First-principles data

YbBiO4 (I41/amd) by HLE17 → electron effective mass 0.29 electron masses
Cs2TiF2I4 (C2/m) by PET-MAD-S 1.6 (machine-learned potential) → volume 38.6 Å³ per atom
RuO2 (C2/m), -0.5% biaxial strain in the (001) plane by WC → computed band gap 0.00 eV; vs observed: unstrained RuO2 (P42/mnm): band gap 0 eV (a metal, no gap)
MoSe2 (C2/m), at 1.5 GPa by DFT-LDA → volume 19.1 Å³ per atom